Computed values

InS (space group P63/mmc); HSE06+D3; calculated minimum direct band gap: 1.70 eV; calculated band gap with SOC: 1.70 eV; density: 4.80 g/cm^3; E_compound − E_competing phases: 29 meV per atom [experiment: InS (Pnnm): band gap = 1.9 eV (single crystal, 300 K, optical measurements), density = 5.18 g/cm³; InS (β, orthorhombic): smallest direct gap = 2.58 eV]